Computed values

DFT-r2SCAN predicts that orthorhombic Nb3MoN6 (Pmc21, No. 26) has a bulk modulus B of 330 GPa.
DFT-r2SCAN gives trigonal Pt2Ga3 (P-3m1, No. 164) a bulk modulus B of 152 GPa.
DFT-r2SCAN predicts that LiNiBi (P-62m) has a bulk modulus B of 69 GPa.
r2SCAN+D4 gives BiO(IO3) (Pca21) a bulk modulus B of 62 GPa.
r2SCAN+rVV10 predicts that orthorhombic LiAlTe2 (Pna21, No. 33) has a bulk modulus B of 31 GPa.
DFT-r2SCAN gives monoclinic RbHf6N8 (P2/m, No. 10) a bulk modulus B of 111 GPa.
DFT-r2SCAN predicts that tetragonal HfTiAl2 (I4/mmm, No. 139) has a bulk modulus B of 117 GPa.
DFT-r2SCAN predicts that orthorhombic LiIr3O6 (Pnnm, No. 58) has a bulk modulus B of 253 GPa.
r2SCAN+rVV10 gives trigonal Ca8MgCd3As4Te6 (P-3m1, No. 164) a bulk modulus B of 48 GPa.
DFT-r2SCAN gives Ru2TiAl (I4/mmm) a bulk modulus B of 227 GPa.
DFT-r2SCAN gives HfZr2CTe (Pnma) a bulk modulus B of 114 GPa.
r2SCAN+rVV10 gives Bi2Ga4O9 (Pbam) a bulk modulus B of 108 GPa. When it is measured, the bulk modulus is 102 GPa (synchrotron powder XRD in diamond anvil cell).
r2SCAN+rVV10 predicts that orthorhombic Li2Ge2O5 (Ccc2, No. 37) has a bulk modulus B of 72 GPa.
r2SCAN+rVV10 predicts that rhombohedral SrY2Al2Ge2Te3 (R3m, No. 160) has a bulk modulus B of 36 GPa.
DFT-r2SCAN gives cubic Pa3P4 (I-43d, No. 220) a bulk modulus B of 134 GPa.
r2SCAN+rVV10 gives orthorhombic K2SiAs2 (Ibam, No. 72) a bulk modulus B of 26 GPa.
r2SCAN+rVV10 predicts that cubic Cd27Te19Se8 (F-43m, No. 216) has a bulk modulus B of 37 GPa.
DFT-r2SCAN gives cubic Co2HfSi (Fm-3m, No. 225) a bulk modulus B of 205 GPa.
r2SCAN+rVV10 predicts that tetragonal AgPbBiO2Te (P4/nmm, No. 129) has a bulk modulus B of 52 GPa.
r2SCAN+rVV10 predicts that cubic LiCdAl3As4 (P-43m, No. 215) has a bulk modulus B of 68 GPa.
DFT-r2SCAN gives CaMnSiO5 (C2/c) a bulk modulus B of 149 GPa.
DFT-r2SCAN gives tetragonal Ir6Zn (I4/mmm, No. 139) a bulk modulus B of 313 GPa.
r2SCAN+rVV10 predicts that BaIr2P2 (I4/mmm) has a bulk modulus B of 114 GPa.
DFT-r2SCAN predicts that tetragonal LaSCl (P4/nmm, No. 129) has a bulk modulus B of 57 GPa.